Computed values

- In$_4$Te$_2$SeS, freestanding sheet, -1.5% uniaxial strain along the shortest lattice vector: DFT-LDA (remark: doubtful) electron affinity (EA) 4.62 eV
- Ruddlesden-Popper Sr$_3$Fe$_2$O$_6$ in No. 139, (110)-plane biaxial strain: -2.4%: rigid-ion Morse (force field) ΔE vs. the undeformed cell 13.08 meV per atom, average in-plane stress (σ$_{xx}$ + σ$_{yy}$)/2 (tensile > 0) -6.532 GPa
- tetragonal MgZnO$_2$ in No. 123, +3% [110] uniaxial strain: DFT (PBEsol) a-axis lattice constant 3.036 Å, cell length c 4.204 Å, theoretical density 5.218 g cm⁻³, average nearest-neighbor distance 2.102 Å, minimum distance from Zn to its nearest neighbors 2.102 Å, d$_{max}$ from Zn to its first coordination shell 2.188 Å
- trigonal Hf$_3$SiNb$_2$N$_6$ in No. 164, +1% [11$\bar{2}$0] uniaxial strain: PET-OMat-S (machine-learned potential) ΔE vs. the undeformed cell 0.612 meV per atom, uniaxial stress (+ tensile, − compressive) 1.720 GPa
- NiCuIn2 in P2/m: MACE-MPA-0 (machine-learned potential) cell volume per atom 18.3 Å^3/atom
- rhombohedral ZnSiO$_3$ in No. 155: DFT (PBEsol) softest optical mode frequency at q = 0 (negative if unstable) 87.18 cm⁻¹, one-third of the trace of the high-frequency dielectric tensor 3.901, orientationally averaged refractive index in the long-wavelength limit 1.975, double refraction (n$_e$ − n$_o$) -0.052; vs measured: ZnSiO3 (amorphous): refractive index = 1.65 (at 589 nm)
- CdI2 in P42/nmc: rVV10 directionally averaged hole effective mass (harmonic mean) 0.597 m0, modulus of rigidity (Hill average) 6.09 GPa, polycrystalline Young's modulus (Hill) 16.29 GPa, c$_{11}$ 32.17 GPa, c$_{12}$ 6.74 GPa; vs measured: CdI2 (CdI2 type, P-3m1): shear modulus = 8.51 GPa (298 K, Hill average from single-crystal constants, Brillouin scattering)
- tetragonal Mg$_5$Se$_4$Te in No. 119: DFT (PBEsol) average electron effective mass 0.19 m0
- MgZn2-type YbMg$_2$: r2SCAN meta-GGA cell volume per atom 27.6 Å^3/atom; vs measured: volume = 28.33 Å³/atom (diffraction)
- hexagonal WPb$_2$ in No. 180, at a pressure of 0.5 GPa: DFT (PBE) cell volume per atom 22.7 Å^3/atom
- tetragonal MnFeNi$_6$ in No. 123, (001)-plane biaxial strain: +0.5%: PET-OMat-S (machine-learned potential) ΔE vs. the undeformed cell 0.383 meV per atom, average in-plane stress (σ$_{xx}$ + σ$_{yy}$)/2 (tensile > 0) 1.090 GPa
- CsNaCl2 in R-3m, +1.5% biaxial strain in the (0001) plane: HSE06@PBE calculated band-gap energy 5.80 eV
- CaSrZr2O6 in P4/mmm: DFT (PBE) softest optical mode frequency at q = 0 (negative if unstable) -147.1 cm⁻¹
- orthorhombic CaZnAsI in No. 25: PBE+D3(BJ) average electron effective mass 0.21 m0
- niccolite (NiAs), (0001)-plane biaxial strain: -1%: DFT (PBEsol) (remark: without LO-TO splitting) highest optical phonon frequency at Γ 284 cm⁻¹
- cubic Zr$_4$CN$_3$ in No. 221, at a pressure of 7.5 GPa: PET-OMat-S (machine-learned potential) modulus of rigidity (Hill average) 158.8 GPa, polycrystalline Young's modulus (Hill) 397.5 GPa, c$_{11}$ 557.1 GPa, c$_{12}$ 121.1 GPa, c$_{44}$ 128.3 GPa, polycrystalline Poisson's ratio ν (Hill average) 0.251
- SiO2 in P6222, +3% biaxial strain in the (0001) plane, other dimensions held: non-SCC DFTB (tight binding) ΔE vs. the undeformed cell 21.68 meV per atom, average in-plane stress (σ$_{xx}$ + σ$_{yy}$)/2 (tensile > 0) 8.529 GPa
- rhombohedral CdZnSn$_2$O$_6$ in No. 146, (0001)-plane biaxial strain: +1%: DFT (PBEsol) cell volume per atom 12.3 Å^3/atom
- 8H-ZnS in No. 186, +2% [0001] uniaxial strain: DFT (PBE) cell volume per atom 20.4 Å^3/atom; vs measured: unstrained ZnS (8-layer polytype, P63mc): volume = 19.71 Å³/atom (diffraction)
- trigonal LaF$_3$ in No. 164, at a pressure of 12 GPa: DFT-LDA (remark: doubtful) softest optical mode frequency at q = 0 (negative if unstable) 55.17 cm⁻¹
- beta-GaAlO$_3$, (010)-plane biaxial strain: +1.2%: DFT (PBE) softest optical mode frequency at q = 0 (negative if unstable) 120.6 cm⁻¹
- orthorhombic MnFeNi$_2$ in No. 47: PET-OMat-S (machine-learned potential) (remark: doubtful: it relaxed to a cell whose proportions differ from the given one's by over 8%) modulus of rigidity (Hill average) 59.24 GPa, polycrystalline Young's modulus (Hill) 153.8 GPa
- hexagonal Ta$_2$NbN$_3$ in No. 174: r²SCAN+rVV10 (remark: doubtful) average DOS within approximately ±0.2 eV of the Fermi level 0.091 states/eV per atom
- LaFeNi4 in P-6m2: DFT (PBEsol) cell volume per atom 13.9 Å^3/atom
- rhombohedral InGa$_3$O$_6$ in No. 146, (0001)-plane biaxial strain: -2.4%: PET-OMAD-S (machine-learned potential) ΔE vs. the undeformed cell 15.79 meV per atom, average in-plane stress (σ$_{xx}$ + σ$_{yy}$)/2 (tensile > 0) -10.22 GPa
- trigonal Al$_3$P$_2$As in No. 156, -0.5% [0001] uniaxial strain: DFT (PBEsol) cell volume per atom 21.2 Å^3/atom
- monoclinic GaAlN$_2$ in No. 10: PW91 (remark: doubtful: it includes the strain energy of another functional's geometry) formation enthalpy -0.78 eV atom⁻¹
- rhombohedral Zr$_2$NP in No. 166: PET-OMat-S (machine-learned potential) K$_0$ 177 GPa
- CsHg4As3 in P4/mmm: DFT (PBE) (remark: doubtful) cell length c 9.994 Å
- tetragonal WIrAl$_3$ in No. 107: PET-OMat-S (machine-learned potential) formation enthalpy -0.33 eV atom⁻¹
- CdTiH3F3 in Pmmm, +1.2% uniaxial strain along [010]: SevenNet-0 (machine-learned potential) cell volume per atom 18.2 Å^3/atom
- monoclinic PbSi$_5$C$_6$ in No. 8: PET-OMAD-S+D3(BJ) (machine-learned potential) formation enthalpy 0.11 eV atom⁻¹